Calculated properties

PBE run on HfZrGe2O8 (I-4), +2.25% (100) biaxial strain, out-of-plane dimension fixed finished: calculated minimum direct band gap = 3.950 eV
LDA run on SrZnO2 (P3m1), at 0.5 GPa finished: calculated minimum direct band gap = 1.211 eV [expt.: SrZnO2 (Pnma): band gap = 3.95 eV (nanostructure, optical absorption edge)]
LDA run on Pb2HfSnO6 (I4mm), keeping the Pb2HfTiO6 lattice finished: calculated minimum direct band gap = 2.714 eV
LDA run on SnWO5 (I4mm), under 15 GPa finished: calculated minimum direct band gap = 1.610 eV
GW (G0W0@PBE) run on lanthanum aluminate (Imma) finished: calculated minimum direct band gap = 5.370 eV [expt.: LaAlO3 (perovskite, R-3c): band gap = 5.6 eV]
GW (G0W0@PBE) run on Sn2ZnS2Se (P3m1) finished: calculated minimum direct band gap = 2.602 eV
GW (G0W0@PBE) run on CsLiS (P63/mmc) finished: calculated minimum direct band gap = 3.961 eV
LDA run on InTe (P63/mmc) (remark: doubtful: the gap is so narrow that the bands may be crossed or inverted) finished: calculated minimum direct band gap = 0.130 eV [expt.: InTe (P63/mmc): band gap = 1.8 eV (film, 2 layers, scanning tunnelling spectroscopy)]
HSE03 run on ScY2AlO6 (R3) finished: calculated minimum direct band gap = 6.094 eV
HSE06@PBE run on GaAlB2N4 (Cm), -2.4% biaxial strain in the (001) plane finished: calculated minimum direct band gap = 5.209 eV
r²SCAN+rVV10 run on Al5InGa2Sb2As6 (Pm), uniaxially strained by +1% along [010] finished: calculated minimum direct band gap = 1.059 eV
revTPSS run on rock salt rubidium bromide (Fm-3m), under 3 GPa finished: calculated minimum direct band gap = 5.065 eV [expt.: RbBr (Fm-3m) at ambient pressure: optical gap = 6.6 eV (lowest absorption peak)]
GW (G0W0@LDA) run on InGaAlP3 (P3m1), under +2.4% shear between [1-100] and [0001] finished: calculated minimum direct band gap = 1.603 eV
HSEsol run on Pb3Sn2ZnTe6 (P4mm) (remark: doubtful: the gap is so narrow that the bands may be crossed or inverted) finished: calculated minimum direct band gap = 0.651 eV
PBE run on AuGaO3 (C2/c) finished: calculated minimum direct band gap = 1.688 eV
HSE06 run on Bi2S3 (Pnma), -1% uniaxial strain along [010] finished: calculated minimum direct band gap = 1.895 eV [expt.: Bi2S3 (Pnma): smallest direct gap = 1.7 eV (electrodeposited film)]
HSE06@PBE run on tantalum pentoxide (I4/mmm) finished: calculated minimum direct band gap = 3.467 eV [expt.: Ta2O5 (Amm2): band gap = 4.0 eV (powder, diffuse reflectance)]
HSE06@PBE run on Sn2S3Se, atomically thin sheet finished: calculated minimum direct band gap = 1.909 eV
HSE06@PBE run on SnSiO4 (P2), uniaxially strained by +1.5% along [010], zero transverse strain finished: calculated minimum direct band gap = 4.566 eV
r²SCAN+D3(BJ) run on 2H-tin disulfide (P-3m1), (0001) in-plane biaxial strain of -2.4% finished: calculated minimum direct band gap = 2.272 eV [expt.: unstrained SnS2 (CdI2 type (C6), P-3m1): smallest direct gap = 2.88 eV (direct transition, optical absorption)]
PBE run on B2AsSb (P-4m2), (001) in-plane biaxial strain of -2% finished: calculated minimum direct band gap = 1.015 eV
HSE03 run on rock salt strontium selenide finished: calculated minimum direct band gap = 3.466 eV [expt.: smallest direct gap = 4.47 eV (NaCl structure, 2 K, at X)]
PBE run on rutile GeO2 (P42/mnm), started as rutile finished: calculated minimum direct band gap = 1.201 eV [expt.: band gap = 4.68 eV (rutile)]
PBEsol run on Ba2LaNbO6 (C2/m), (010) in-plane biaxial strain of -1.6% finished: calculated minimum direct band gap = 3.228 eV
rev-vdW-DF2 run on WMoS3Se (P3m1), +0.8% biaxial strain in the (0001) plane finished: calculated minimum direct band gap = 0.954 eV
HSE03 run on SiGeO4 (Cmmm) finished: calculated minimum direct band gap = 4.822 eV
HSE06@PBE run on As2Sb2STe5, atomically thin sheet finished: calculated minimum direct band gap = 0.798 eV
PBE0@PBE run on K2Zn3P2Br2 (Ima2) finished: calculated minimum direct band gap = 3.793 eV
r2SCAN run on Sc2GaAlS6 (Cm) finished: calculated minimum direct band gap = 1.140 eV
PBE run on scandium aluminate (R-3c) finished: calculated minimum direct band gap = 3.988 eV
HSE06 run on Bi4Sb2Te9, atomically thin sheet, ε_biax = +1% in plane finished: calculated minimum direct band gap = 1.436 eV
PBE+SOC run on zinc blende beryllium selenide finished: calculated minimum direct band gap = 4.292 eV [expt.: smallest direct gap = 5.5 eV (zincblende, direct gap at zone centre)]